{"formula": "monoclinic Zr2NiS4 (010) surface", "sg": "Cm, #8", "case": "3.6 Å film", "xc": "HSE06", "calculated band-gap energy [eV]": 1.64}
{"formula": "monoclinic RbBS3 (001) surface", "sg": "P21/c, #14", "case": "5.6 Å film", "xc": "HSE06", "calculated band-gap energy [eV]": 3.29}
{"formula": "monoclinic ZnSeF (100) surface", "sg": "C2, #5", "case": "10.2 Å film", "xc": "PBEsol", "calculated band-gap energy [eV]": 0.89}
{"formula": "trigonal Nb2Se3", "sg": "P3m1, #156", "case": "sheet, 3 layers", "xc": "HSE06+D3(BJ)", "calculated band-gap energy [eV]": 0.00, "experiment": "bulk Nb2Se3 (P21/m): band gap = 0 eV (a metal, no gap)"}
{"formula": "tetragonal Cd2SPo (110) surface", "sg": "I-42d, #122", "case": "6.7 Å film", "xc": "HSE06", "calculated band-gap energy [eV]": 1.97}
{"formula": "hexagonal CaO (10-10) surface", "sg": "P63/mmc, #194", "case": "10.3 Å film", "xc": "HISS", "calculated band-gap energy [eV]": 4.36, "experiment": "bulk CaO (Fm-3m): band gap = 6.9 eV (direct, optical)"}
{"formula": "MgRhSb", "sg": "F-43m", "case": "(110) surface, 8.7 Å film", "xc": "HSE06", "calculated band-gap energy [eV]": 0.00}
{"formula": "orthorhombic Sr2OTe (110) surface", "sg": "Cmcm, #63", "case": "12.2 Å film", "xc": "HISS+SOC", "calculated band-gap energy [eV]": 2.59}